DFT results

BaNa2S2 (P-3m1), (11-20) surface, 11.4 Å film
functional: PBE
electron affinity: 2.04 eV

Co$_2$FeNi (P3m1, No. 156)
functional: r2SCAN
lattice constant a: 2.485 Å
lattice constant c: 8.178 Å

ordered Ge$_{0.5}$Si$_{0.5}$O$_2$ (110) (C222$_1$, No. 20), 5.0 Å thick layer
functional: LDA
electron affinity: 4.40 eV

t-HfO$_2$
functional: PBE
computed band gap: 4.75 eV
expt.: HfO2 (phase not stated): band gap 5.8 eV (approximate value)

Ga5As4Sb (Imm2), (100) surface, 8.2 Å film
functional: PET-OMat-S (machine-learned potential)
surface energy: 0.50 J/m2

O$_4$PbSn$_3$ (P4mm, No. 99), nanosheet, 3 ML
functional: LDA
remark: doubtful
ionization potential: 3.23 eV

RhIrO4 (Cmmm)
functional: PBE
formation energy: -0.84 eV/atom

SnSSe (Cm)
functional: SCAN
computed widest gap near the Fermi level: 0.733 eV
computed gap between filled and empty levels: 0.733 eV
expt.: SnSSe (alloy, P-3m1): band gap 1.59 eV (nanostructure, diffuse reflectance)

Al$_3$As$_2$In$_3$P$_3$Sb (P31m, No. 157)
functional: PBE
density: 4.243 g/cm³
mean distance to the nearest neighbour: 2.526 Å
lattice constant a: 7.193 Å
lattice constant c: 6.899 Å
mean distance from As to its 4 nearest neighbours: 2.564 Å
mean distance from Sb to its 4 nearest neighbours: 2.722 Å

NbS$_3$TeW (P3m1, No. 156)
functional: LDA
remark: doubtful
density of states within about 0.4 eV of the Fermi level: 0.480 states/eV per atom

GeO$_6$SiZr (P2, No. 3)
functional: PBE
volume: 18.7 Å³/atom

NbO$_3$Rb (P4mm, No. 99)
functional: PBE
lattice constant a: 3.841 Å
lattice constant c: 5.735 Å
density: 4.444 g/cm³
mean distance to the nearest neighbour: 2.097 Å
mean distance from Nb to its 5 nearest neighbours: 1.945 Å